compound & space group & case & functional & remark & result & observed \\
\hline
RuIrAgCu & P3m1 & - & revPBE & - & formation energy 0.2 eV per atom & - \\
infinite-layer CaCuO₂ & - & at a pressure of 20 GPa & GGA-PBEsol & - & phonon-limited resistivity at 300 K 4 μΩ cm & - \\
ordered Cd₀.₅Zn₀.₅S & P4̄m2 & -1.2% biaxial strain parallel to (001) & LDA+U & - & calculated smallest direct gap 1.396 eV & - \\
cubic aluminum phosphide & - & - & GW (G0W0@PBE) & - & calculated smallest direct gap 4.198 eV & smallest direct gap 3.63 eV (zincblende, 4 K, optical) \\
anhydrite (calcium sulfate) & - & - & GGA-PBEsol & - & formation energy -2.3 eV per atom & formation enthalpy -1434.1 kJ/mol, or -2.4772 eV/atom (orthorhombic, 298 K) \\
germanium dioxide & Cc & - & GGA-PBEsol & - & volume 16 Å³ per atom & GeO2 (P42/mnm): volume 9.22 Å³/atom (diffraction) \\
LaHg₂ & P6/mmm & - & LDA & - & volume 24 Å³ per atom & volume 25.83 Å³/atom (diffraction) \\
ordered Cd₀.₇₅Hg₀.₂₅S & Cm & - & GGA-PBEsol & - & shear modulus (Hill average) 16.74 GPa; Young's modulus (Hill average) 46.03 GPa; highest zone-centre vibration of the computed cell 294.6 cm⁻¹; energy of mixing from CdS and HgS in the P63mc structure 2.014 meV/atom; Poisson's ratio (Hill average) 0.374; longitudinal speed of sound in a polycrystal 3.883 km/s & - \\
BaCd₃F₈ & Pm3̄m & - & LDA & - & electron effective mass 0.41 electron masses & - \\
Ta₂MoB₆ & R3̄m & - & GGA-PBEsol & - & formation energy -0.6 eV per atom & - \\
fluorite-type strontium chloride & - & +0.5% biaxial strain parallel to (110) & PBE0@PBE & - & calculated smallest direct gap 7.617 eV & unstrained SrCl2 (Fm-3m): band gap 7.5 eV (Cl K and L2) \\
CoAl & P4/mmm & on the lattice of TaAl & r²SCAN & doubtful & Drude plasma energy (mean over directions) 5.531 eV; Drude plasma energy (in the basal plane) 5.589 eV; Drude plasma energy (along c) 5.413 eV; resistivity times mean free path, ρλ (mean over directions) 13.80 10⁻¹⁶ Ω m²; resistivity times mean free path, ρλ (in the basal plane) 13.19 10⁻¹⁶ Ω m²; resistivity times mean free path, ρλ (along c) 15.22 10⁻¹⁶ Ω m² & - \\